* TaPt (space group Pmma): r2SCAN a-axis lattice constant 4.646 angstrom, b-axis lattice constant 2.788 angstrom, c 5.000 angstrom, mass density 19.28 g/cm3, avg. NN distance r<sub>NN</sub> 2.788 angstrom, minimum first-shell distance around Ta 2.788 angstrom
* B2 nickel monoaluminide: r2SCAN a-axis lattice constant 2.863 angstrom, mass density 6.063 g/cm3, avg. NN distance r<sub>NN</sub> 2.479 angstrom; vs experimental value: a = 2.86 Å (CsCl type), density 5.91 g/cm³ (CsCl type (B2), theoretical density)
* Mg<sub>3</sub>CdS<sub>4</sub> (space group R3m, No. 160), at 0.5 GPa: r2SCAN a-axis lattice constant 4.031 angstrom, c 39.50 angstrom, mass density 2.810 g/cm3, avg. NN distance r<sub>NN</sub> 2.453 angstrom, average distance from the Mg site to its 4 nearest neighbors 2.453 angstrom
* Pd<sub>2</sub>Ta (space group Immm, No. 71), -0.75% uniaxial strain along [001]: r2SCAN a-axis lattice constant 2.874 angstrom, b-axis lattice constant 3.859 angstrom, c 8.380 angstrom, mass density 14.07 g/cm3, avg. NN distance r<sub>NN</sub> 2.775 angstrom, minimum first-shell distance around Ta 2.777 angstrom; vs experimental value: Pd2Ta (Immm): a = 2.896, b = 3.79, c = 8.397 Å (diffraction, on the paper's own axes)